Computed values

rhombohedral AlScO<sub>3</sub> (space group R32) by DFT-LDA => computed direct gap E<sub>g</sub>,dir 4.325 eV
GaP, +2% uniaxial deformation along [110], cell otherwise fixed by PBE0@PBE => computed direct gap E<sub>g</sub>,dir 3.194 eV [experiment: unstrained GaP (F-43m): smallest direct gap = 2.78 eV (298 K, at zone centre)]
rhombohedral ordered InP<sub>0.6</sub>As<sub>0.4</sub> (space group R3m) by GGA-PBE (remark: doubtful: the gap is so narrow that the bands may be crossed or inverted) => computed direct gap E<sub>g</sub>,dir 0.116 eV [experiment: InP0.6As0.4 (alloy, F-43m): band gap = 0.93 eV (film, 4 K, photoluminescence)]
monoclinic ordered Mg<sub>0.25</sub>Cd<sub>0.75</sub>Te (space group Cm) by DFT-LDA => computed direct gap E<sub>g</sub>,dir 1.009 eV
TiWO5 (space group Pmc21) by rev-vdW-DF2 => computed direct gap E<sub>g</sub>,dir 1.286 eV
GaAlN2 (space group P3m1), +1% biaxial strain in the (0001) plane by GW (G₀W₀@PBE) => computed direct gap E<sub>g</sub>,dir 3.825 eV
monoclinic ordered Cs<sub>0.75</sub>Rb<sub>1.25</sub>O (space group Cm), Cm configuration, 58% heteroatomic pairs by r2SCAN meta-GGA => computed direct gap E<sub>g</sub>,dir 0.801 eV
MoSTe (space group R3m), -1% uniaxial strain along [1-100] by HSE06@PBE => computed direct gap E<sub>g</sub>,dir 1.921 eV